Simulation summary

Q: What does BLYP give for Ag2GaVTe4 (space group I-4) (+2% uniaxial strain along [001])?
A: The max. atomic spin moment ms is 2.076 μB, the strain energy per atom is 0.570 meV atom⁻¹ and the axial stress under uniaxial loading (tensile positive) is 0.428 GPa.

Q: What does r2SCAN meta-GGA give for Fe6WO12 (space group P1)?
A: The max. atomic spin moment ms is 4.080 μB.

Task: estimate the DFT (PBE) result for YMn4Sn8 (space group I4/mmm).
Answer: max. atomic spin moment ms 3.370 μB

Task: estimate the r2SCAN meta-GGA result for MgFe2F8 (space group I422).
Answer: max. atomic spin moment ms 4.280 μB

Q: What does DFT (PBEsol) give for RbVCl3 (space group P63/mmc) (+1.5% biaxial strain in the (0001) plane)?
A: The max. atomic spin moment ms is 2.492 μB.
Measurements on unstrained RbVCl3 (P63/mmc) find an ordered moment of 2.31 μB (for V, extrapolated to 0 K, by neutron scattering).

Task: estimate the HSEsol result for CuGaCr2Se6 (space group R3) (+0.5% uniaxial strain along [0001]).
Answer: max. atomic spin moment ms 3.077 μB

Task: estimate the PBE+U result for K4Cu3NiF12 (space group Im-3m).
Answer: max. atomic spin moment ms 1.800 μB

Q: What does DFT (PBE) give for Zr6Fe7Ga16 (space group I4/mmm)?
A: The max. atomic spin moment ms is 1.790 μB.

Task: estimate the r2SCAN meta-GGA result for Fe2ZrO5 (space group Cmcm).
Answer: max. atomic spin moment ms 4.120 μB

Task: estimate the r2SCAN meta-GGA result for Rb2Mn3GeF12 (space group R-3m).
Answer: max. atomic spin moment ms 4.610 μB

Q: What does r2SCAN meta-GGA give for RbMn3NbO9 (space group Pmn21)?
A: The max. atomic spin moment ms is 3.020 μB.

Task: estimate the DFT (PBEsol) result for Pb2CuTeO6 (space group I4/m) (+1% biaxial strain in the (001) plane).
Answer: max. atomic spin moment ms 0.591 μB, strain energy per atom 1.440 meV atom⁻¹ and average in-plane normal stress (+ tensile, − compressive) 1.760 GPa

Task: estimate the r2SCAN meta-GGA result for CaCo3Ir4O12 (space group Im-3).
Answer: max. atomic spin moment ms 2.270 μB

Q: What does PBE+U give for LaYMn2O6 (space group P-3m1)?
A: The max. atomic spin moment ms is 3.906 μB.

Task: estimate the DFT (PBE) result for VMnB3 (space group Cmcm).
Answer: max. atomic spin moment ms 1.820 μB

Q: What does WC give for cubic LaCoO3 (space group Pm-3m) (remark: doubtful)?
A: The max. atomic spin moment ms is 1.394 μB.